First-principles data

crystal & symmetry & system & measured & theory & remark & highest-frequency Γ mode without LO–TO splitting [1/cm] \\
\hline
In3AlAs2P2 & P3m1 & - & - & DFT (r2SCAN) & without LO-TO splitting & 364 \\
Li$_2$BiSbS$_4$ & P2/m & - & - & SevenNet-0 (machine-learned potential) & without LO-TO splitting & 261 \\
IrAg$_2$Cu$_3$ & P2/m & - & - & SevenNet-l3i5 (machine-learned potential) & without LO-TO splitting & 215 \\
Nb$_4$InC$_2$Se & P-6m2 & - & - & DFT (PBEsol) & without LO-TO splitting & 649 \\
NaIrS2 & R-3m & - & - & DFT (r2SCAN) & without LO-TO splitting & 346 \\
WRuNi$_2$ & I-4m2 & - & - & PET-OMat-S (machine-learned potential) & without LO-TO splitting & 236 \\
cinnabar (mercury(II) sulfide) & P3$_2$21 & under +2.25% shear between [0001] and [1-100] & unstrained HgS (P3121): highest zone-centre phonon = 342 cm⁻¹ (Raman and infrared spectroscopy) & DFT-LDA & without LO-TO splitting & 325 \\
BaYAgS$_2$Se & Cmcm & - & - & CAM-B3LYP & without LO-TO splitting & 281 \\